Computed values

| formula | symmetry | case | method | mean atomic volume [A^3/atom] | measured |
|---|---|---|---|---|---|
| Al | Fm-3m, no. 225 | at 6 GPa | PET-OMat-S (machine-learned potential) | 15.4 | Al (Fm-3m) at ambient pressure: volume = 16.41 Å³/atom (diffraction) |
| CaRh2P2 | I4/mmm, no. 139 | - | GGA-PBEsol | 15.3 | - |
| WC-type NbN | P-6m2, no. 187 | +1% biaxial strain in the (11-20) plane | PET-OMAD-S (machine-learned potential) | 10.8 | unstrained NbN (P-6m2): volume = 10.44 Å³/atom (diffraction) |
| B1 CaSe | - | at 2 GPa | GGA-PBEsol | 24.4 | - |
| cubic BaF2 | Fm-3m | +1.2% uniaxial strain along [001] | PET-OMat-S+D3(BJ) (machine-learned potential) | 20.4 | unstrained BaF2 (Fm-3m): volume = 19.86 Å³/atom (diffraction) |
| YCdGe | P63/mmc, no. 194 | - | r²SCAN | 22.2 | - |
| RhAgCu2 | P4/mmm, no. 123 | - | MACE-MPA-0 (machine-learned potential) | 14.1 | - |
| Li3Au | Fm-3m, no. 225 | - | DFT-LDA | 14.4 | volume = 15.64 Å³/atom (diffraction) |
| ZrSiC2 | P3m1, no. 156 | +1.2% uniaxial strain along [11-20] | r²SCAN | 13.4 | - |
| PtTe | P63/mmc, no. 194 | - | GGA-PBEsol | 21.4 | volume = 19.93 Å³/atom (diffraction) |
| periclase (MgO) | - | at 9 GPa | PET-OMat-S+D3(BJ) (machine-learned potential) | 8.9 | MgO (Fm-3m) at ambient pressure: volume = 9.34 Å³/atom (diffraction) |
| AlBNP | P3m1, no. 156 | -1% uniaxial strain along [11-20] | DFT-LDA | 11.2 | - |